Formula; Symmetry; Case; Functional; Remark; Result; expt.
hexagonal Ce-Ni-Cu compound CeNi₄Cu; No. 187; -; DFT-r2SCAN; -; atomic volume 14 Å3/atom; -
orthorhombic La-Ni-Al compound LaNi₄Al; No. 65; (110) face, nonmagnetic calculation; DFT-r2SCAN; -; surface energy 1.6 J/m²; -
cubic La-Pr-Al compound LaPrAl₄; No. 216; interstitial H atom (Hᵢ); DFT-r2SCAN; 4f moments left out; "binding energy of a single interstitial H atom -0.13 eV; relaxation volume of one H interstitial 3.2 Å3; Δμ_tot of the cell upon incorporation of a single H atom 0.00 Bohr magnetons"; -
CsNbB2O6; Pmn21; -; DFT-r2SCAN; -; atomic volume 15 Å3/atom; volume = 14.58 Å³/atom (diffraction)